Simulation summary

Sr2Ag2ZrS5 [C2/m], neutral Zr-on-Sr antisite, 30-atom cell
functional: r2SCAN
theoretical width of the largest electronic gap close to EF: 0.519 eV
theoretical gap between the highest occupied and lowest unoccupied levels: 0.505 eV

Mo2WS6, 2D sheet
functional: HSE03
theoretical width of the largest electronic gap close to EF: 1.918 eV
theoretical gap between the highest occupied and lowest unoccupied levels: 1.918 eV

InGa4As2Sb3 [Cm], P substituting for Sb (next to 4 Ga), 1 in 9
functional: r2SCAN0
theoretical width of the largest electronic gap close to EF: 1.375 eV
theoretical gap between the highest occupied and lowest unoccupied levels: 1.375 eV

baddeleyite-type titania, substitutional As impurity at the Ti site (AsTi), 12.5% As
functional: SOGGA
theoretical width of the largest electronic gap close to EF: 1.441 eV
theoretical gap between the highest occupied and lowest unoccupied levels: 0.000 eV
experimental value: TiO2 (TiO2(B)): band gap = 3.0 eV (n-type)

Ba3SiO5 [P-43m], neutral O vacancy (4-fold site), 36-atom cell
functional: EV93
theoretical width of the largest electronic gap close to EF: 2.609 eV
theoretical gap between the highest occupied and lowest unoccupied levels: 2.609 eV

TlSr2SbO6 [R-3], neutral O vacancy defect (VO), 30-atom cell
functional: HSE06
theoretical width of the largest electronic gap close to EF: 1.071 eV
theoretical gap between the highest occupied and lowest unoccupied levels: 1.071 eV

Ca3SrO4 [Pm-3m], substitutional Ba impurity at the Sr site (BaSr), 1 in 8
functional: r2SCAN
theoretical width of the largest electronic gap close to EF: 3.444 eV
theoretical gap between the highest occupied and lowest unoccupied levels: 3.444 eV

dimagnesium silicate [P-3m1], substitutional C impurity at the O site (CO) (site 1 of 2), 1 in 24
functional: r2SCAN
theoretical width of the largest electronic gap close to EF: 2.732 eV
theoretical gap between the highest occupied and lowest unoccupied levels: 2.732 eV
experimental value: undoped Mg2SiO4 (Pnma): optical gap = 8.4 eV (optical absorption and reflectivity)